Simulation summary

Formula & Space group & Method & Calculated E$_{g}$ [eV] & experiment \\
\hline
Sc2O2Se & P63/mmc & an optimally tuned hybrid with spin-orbit coupling & 2.61 & - \\
LuFe2O4 & P2/m & r2SCAN+U & 1.36 & LuFe2O4 (R-3m): band gap 0.5 eV (optical spectroscopy) \\
SnCuMn & P4/nmm & r2SCAN & 0.00 & - \\
CuBaSeF & P4/nmm & r2SCAN & 1.73 & band gap 3.0 eV (298 K, bulk sample, undoped) \\
pyrite-type SiN$_{2}$ & - & r2SCAN & 5.75 & - \\
Cr2CCl2 & P-3m1 & HSE06+D3 & 2.49 & - \\
WVKBr$_{6}$ & R3 & HSE06 & 3.11 & - \\
Ba2AcTaO6 & I4/m & HSE06 & 5.11 & - \\
barium hexafluorogermanate & R$\bar{3}$m & HSE06 & 8.56 & - \\
KPbIF2 & I4mm & HSE06+D3 & 3.73 & - \\
thallium monosulfide & P6$_{3}$/mmc & r2SCAN+rVV10 & 0.74 & TlS (I4/mcm): band gap 0.9 eV \\
AuPS$_{4}$ & C2/c & HSE06 & 2.34 & - \\